Simulation summary

According to PET-OMAD-S+D3(BJ) (machine-learned potential), Nb2O10TaV in Cm, No. 8 has a lowest optical phonon at the zone centre (negative if imaginary) of -167.8 cm⁻¹.
At the r²SCAN level, yttrium sesquisulfide in Fddd, No. 70 (biaxially strained by +2% in the (001) plane) shows a longest distance from Y to its first shell of neighbours of 2.836 Å and a strain normal to the (001) plane of -1.092 %.
According to PBEsol, CSi5Sn4 in R3m, No. 160 (at 6 GPa) has a volume of 21.7 Å³/atom.
According to rVV10, C18H14O2Se2 in P-1, No. 2 has a shear modulus (Hill average) of 4.79 GPa, a Young's modulus (Hill average) of 12.97 GPa and a Poisson's ratio (Hill average) of 0.354.
At the PBEsol+U level, Ag2AlCl6FeI2 in P1, No. 1 (ISPIN = 1) (remark: doubtful: it includes the strain energy of another functional's geometry) shows an energy relative to the ferromagnetic start of 3229 meV per Fe atom.
According to SG4, CsRbHg4As2 in Pmm2 has a bulk modulus of 19 GPa.
At the LDA level, CdI2-type titanium(IV) telluride shows a formation energy of -0.74 eV/atom. In the lab, it shows a formation enthalpy of -50.9 kcal/mol.
At the PBEsol+DMFT level, Ca3F2Fe2O5 in I4/mmm, No. 139 shows a largest lasting moment of a d shell in the paramagnet of 4.607 μB and a largest instantaneous moment of a d shell of 4.641 μB.
According to r²SCAN+rVV10, β-tin(II) selenide (ε = +2% along [001], all other strain components zero) has a mean distance to the nearest neighbour of 2.700 Å, a shortest distance from Se to its first shell of neighbours of 2.700 Å and a longest distance from Se to its first shell of neighbours of 3.036 Å.
According to r²SCAN, CoLa2NiRu2 in C2/m, No. 12 has a density of states within about 0.2 eV of the Fermi level of 0.635 states/eV per atom, a spin polarisation near the Fermi level of -15.93 % and a largest spin moment on one atom of 1.674 μB.
At the PBEsol level, FePt2Co in Pmmm shows a magnetic moment of 1.37 μB/atom.
At the PBEsol level, MnGeSe3 in Cmcm shows a formation energy of -0.15 eV/atom.
At the LDA level, GePt3 in I4/mcm, No. 140 (remark: doubtful: the average over energy may be far from the value at the Fermi level itself, and can even change the other way) shows a density of states within about 0.2 eV of the Fermi level of 0.265 states/eV per atom.
At the PBEsol+D3(BJ) level, HP3-silicon(IV) sulfide (shear strain of +3.6% between the [110] and [001] directions) shows an energy relative to the unstrained cell of 3.579 meV/atom and a shear stress of 1.570 GPa.
At the r²SCAN level, Ge3Mg2S6Zn in P2/m, No. 10 (at 6 GPa) shows a density of states within about 0.4 eV of the Fermi level of 0.046 states/eV per atom.
According to MACE-MPA-0 (machine-learned potential), C4Cr2TaZr in P2/m, No. 10 (remark: not the ground state) has a volume of 10.1 Å³/atom.
At the PBEsol level, La4O8Pt in Cmmm, No. 65 shows a volume of 14.1 Å³/atom.
According to vdW-DF, Al2BaCa2Ga2 in R-3m, No. 166 has a density of states within about 0.2 eV of the Fermi level of 0.561 states/eV per atom.
According to LDA, IrSn2 in Fm-3m, No. 225 (biaxially strained by +1.5% in the (110) plane) has a volume of 21.2 Å³/atom. In experiments on unstrained IrSn2 (Fm-3m), the volume is 21.22 Å³/atom (diffraction).
According to rev-vdW-DF2, ordered In0.5Al0.5Sb in R3m, No. 160 has a volume of 33.2 Å³/atom.
At the r²SCAN level, α-nickel(II) molybdate (biaxially strained by +1.6% in the (100) plane) (remark: doubtful) shows an electron effective mass of 1.94 m_e.
At the r²SCAN level, Nb4InSnC2 in P-6m2 shows a formation energy of -0.53 eV/atom.
According to MACE-MPA-0 (machine-learned potential), Ge2In4La2Rh in I4/mmm, No. 139 has a bulk modulus of 63 GPa.
At the r²SCAN level, Ga2NP in R3m (at 8 GPa) shows a density of states within about 0.2 eV of the Fermi level of 0.056 states/eV per atom.